crystal; space group; system; theory; remark; result; experiment
monoclinic strontium phosphide SrP2(001); P2_1/c; 5.9 Å film; PBEsol; -; calculated minimum direct band gap 0.515 eV; bulk SrP2 (P21/c): smallest direct gap 1.5 eV (UV-vis spectroscopy)
rhombohedral H3OBr; R3m; -; HSE06+D3; -; "calculated minimum direct band gap 5.728 eV; orientationally averaged effective hole mass (harmonic average) 1.495 m_0"; -
Rb2Cu2HfTe4; C2/m; (110) surface, 11.9 Å film; HSEsol; -; calculated minimum direct band gap 1.260 eV; -
MgSn2As2; -; (11-20) film, about 8 Å thick (on the ordered crystal's own axes), with Ge for the outermost Sn; BEEF-vdW; doubtful: the gap is so narrow that the bands may be crossed or inverted; calculated minimum direct band gap 0.103 eV; -
magnesium ruthenium oxide MgRuO4; -; (001)-cut slab, about 8 Å thick ({101} on the underlying tetragonal axes); HSE06; doubtful; calculated minimum direct band gap 0.544 eV; -
monoclinic indium rhodium fluoride InRhF6; C2/m; -; HSE12; -; calculated minimum direct band gap 4.777 eV; -
rhombohedral ordered Cs0.8K0.2H(11-20); R-3m; 8.6 Å film; N12-SX; -; calculated minimum direct band gap 2.631 eV; -
Mo2SSe3; Pmc21; sheet, 1 layer; LDA; -; calculated minimum direct band gap 1.621 eV; -
monoclinic La2NSeF(110); C2/m; 3.8 Å film; HSE06; doubtful: the cells may differ in a second way, such as a distortion that only some of them made, so their differences needn't come from the stated change; calculated minimum direct band gap 2.447 eV; -
tetragonal TlHF2(100); I4/mcm; 8.8 Å film; HSE06; -; calculated minimum direct band gap 4.950 eV; -
KBH4; P42/nmc; (100) surface, 11.6 Å film; HSE06; -; calculated minimum direct band gap 6.456 eV; -
In2Ga3AsSb4; Imm2; (010) surface, 8.8 Å film; HISS; -; calculated minimum direct band gap 1.042 eV; -
trigonal Cd2ZnSSe2(11-20); P3m1; 4.1 Å film; HSE06; -; calculated minimum direct band gap 3.052 eV; -
monoclinic Hf2SnS5Se; Cm; nanosheet, 1 layer; HISS; -; calculated minimum direct band gap 2.527 eV; -
rhombohedral In5NP3As(11-20); R3m; 6.1 Å film; HSE06; -; calculated minimum direct band gap 1.498 eV; -
tetragonal ordered Ga0.2Al0.8N(100); I-4; 3.5 Å film; HSEsol; -; calculated minimum direct band gap 1.814 eV; -
NaInSi2O6 pyroxene(001); -; 7.7 Å film; PBEsol; -; calculated minimum direct band gap 1.176 eV; -
cubic K2YO6I(110); Fm-3m; 5.8 Å film; HSE06; -; calculated minimum direct band gap 3.758 eV; -
K6O2Se; P-31m; -; r²SCAN+D3(BJ)-ATM; -; calculated minimum direct band gap 1.171 eV; -
orthorhombic Zn2NI(100); Pnma; 9.5 Å film; r2SCAN; -; calculated minimum direct band gap 1.687 eV; -
half-Heusler LuPtSb; -; -; HISS; -; calculated minimum direct band gap 0.810 eV; -
rhombohedral CdIn4As4Se(11-20); R3m; 4.3 Å film; PBEsol; -; calculated minimum direct band gap 1.531 eV; -
trigonal MgPb2SSe2; P3m1; -; sX-LDA; -; calculated minimum direct band gap 0.897 eV; -
tetragonal strontium indium aluminum telluride SrInAlTe4(100); P4/nbm; 8.2 Å film; HSE12; -; calculated minimum direct band gap 2.571 eV; -
monoclinic beryllium zinc sulfide BeZnS2(010); Cm; 7.2 Å film; r2SCAN; -; calculated minimum direct band gap 3.910 eV; -
AgCuAl2Te4; I-42m; (100) surface, 15.2 Å film; PBEsol; -; calculated minimum direct band gap 0.534 eV; -
monoclinic ordered Sn0.6Ge0.4Se2; C2/m; nanosheet, 2 layers; HSE06+D3(BJ); -; calculated minimum direct band gap 0.879 eV; -
Pb5S2SeTe2; Imm2; (010) surface, 9.3 Å film; HSE06; -; calculated minimum direct band gap 1.477 eV; -
rhombohedral ordered Sn0.2Ge0.8Se0.4Te0.6; R3m; -; HSE06; -; calculated minimum direct band gap 0.603 eV; -
CaAsP2; P-1; -; MS1; -; calculated minimum direct band gap 0.422 eV; -
rhombohedral ordered Cd0.2Hg0.4Zn0.4S(11-20); R3m; 4.0 Å film; PBEsol; -; calculated minimum direct band gap 1.887 eV; -
monoclinic Ga2SSe2(010); Cm; 5.6 Å film; HSE06; -; calculated minimum direct band gap 2.801 eV; -